DFT results

Formula	Space group	System	Functional	Calculated band gap E_g [eV]	expt.
MgGeO3	C2/m, no. 12	+1% biaxial strain in the (001) plane	DFT (PBEsol)	2.7	unstrained MgGeO3 (Pbca): optical gap 5.68 eV (polycrystal, 295 K, diffuse reflectance)